DFT results

## orthorhombic Ge₂ZrTiO₆ (Pmm2)
DFT (PBEsol) results
remark: doubtful
hole mass (harmonic mean over directions): 0.636 m_e

## MgCo3O4 (Pm)
PET-OMat-S (machine-learned potential) results
volume: 12 Å³ per atom

## tetragonal AlInO₃ (I4/mcm)
DFT (PBE) results
calculated smallest direct gap: 0.782 eV

## ZrTaNb4N6 (P3m1), -0.75% biaxial strain in the (0001) plane
PET-MAD-S 1.6 (machine-learned potential) results
energy relative to the unstrained cell: 2.365 meV/atom
mean in-plane stress, positive in tension: -4.740 GPa

## trigonal GaInScN₃ (P3̄m1)
PET-OMAD-S (machine-learned potential) results
formation energy: -0.7 eV per atom

## trigonal InBN₂ (P3̄m1)
rev-vdW-DF2 results
density: 4.698 g/cm³
mean distance to the nearest neighbour: 1.840 Å
lattice constant a: 2.632 Å
lattice constant c: 18.10 Å
mean distance from the In site to its 3 nearest neighbours: 2.632 Å

## monoclinic Ni₂Co₂SiGe₃ (Pm)
DFT (PBEsol) results
density of states within about 0.2 eV of the Fermi level: 0.356 states/eV per atom

## orthorhombic TiZrN₂ (Cmmm), (010)-plane biaxial strain: +1%
r2SCAN meta-GGA results
lattice constant a: 8.966 Å
lattice constant b: 12.44 Å
lattice constant c: 3.159 Å
density: 6.300 g/cm³
mean distance to the nearest neighbour: 2.173 Å
shortest distance from Ti to its first shell of neighbours: 2.120 Å

## Zr2CoNiSi4 (Pm), -0.75% biaxial strain in the (001) plane
DFT-LDA results
density of states within about 0.2 eV of the Fermi level: 0.346 states/eV per atom

## orthorhombic FeTiLa₂O₆ (Amm2)
r2SCAN meta-GGA results
volume: 20 Å³ per atom

## stannite copper cadmium tin selenide, at 1 GPa
DFT-LDA results
calculated band gap: 0.0 eV
experimental value: Cu2CdSnSe4 (I-42m) at ambient pressure: band gap = 0.96 eV

## bcc gold
DFT (PBE) results
volume: 18 Å³ per atom
experimental value: Au (Fm-3m): volume = 16.96 Å³/atom (diffraction)

## tetragonal MoCrO₅ (P4/n)
PBE+U results
largest spin moment on one atom: 2.480 μB

## orthorhombic Nb₂AsP (Imm2), +1.5% axial strain in the [001] direction
DFT (PBEsol) results
lattice constant a: 3.345 Å
lattice constant b: 3.385 Å
lattice constant c: 11.62 Å
density: 7.364 g/cm³
mean distance to the nearest neighbour: 2.546 Å
shortest distance from As to its first shell of neighbours: 2.589 Å

## rhombohedral VNb₂HfC₄ (R3m)
DFT-LDA results
density of states within about 0.2 eV of the Fermi level: 0.416 states/eV per atom

## orthorhombic NiPdGeSi (Pmn2₁)
PET-OMat-S (machine-learned potential) results
volume: 14 Å³ per atom